Calculations on orthorhombic Ba₂SnS₄ [Pnma] with r²SCAN yield a V/N of 29.9 Å³ per atom. Experiment gives Ba2SnS4 (Pna21) a volume of 29.54 Å³/atom (diffraction).
With r2SCAN+rVV10, we obtain for rhombohedral GaAl₃₁Sb₃₈ [R3] a bulk modulus B of 50 GPa.
With r2SCAN+rVV10, we obtain for monoclinic Pb₄Zr₃TiO₁₂ [Pm] a V/N of 14.0 Å³ per atom.
With HSE06, we obtain for triclinic Lu₃V₇SbSiO₂₄ [P1] a calculated lowest direct bandgap of 2.68 eV and a density of 5.67 g/cm^3.
With r²SCAN, we obtain for cubic Ba₄Ir₆O₁₉ [I23] an elastic shear modulus of 48 GPa and an E-modulus of 128 GPa.
With r²SCAN, we obtain for rhombohedral Nb₃Ni₄P₄S₄ [R3m] (remark: the magnetic order is undecided) a highest magnetic moment on any atom of 0.46 μ_B, a μ0M of 0.04 T, an absolute value of the spin polarization at EF of 22 % and an energy gain of the FM state over the most stable alternative spin configuration of 0.0 meV per magnetic atom.
Calculations on cubic V₂GaAl₂₀ [Fd-3m] with r²SCAN yield a density of 3.19 g/cm^3, an E_compound − E_competing phases of 35 meV atom⁻¹, a cohesive energy per atom of 3.74 eV/atom and a DOS at EF of 0.37 per eV per atom.
Calculations on orthorhombic MgZr₂N₃ [Immm] with r²SCAN yield an elastic shear modulus of 162 GPa and an E-modulus of 392 GPa.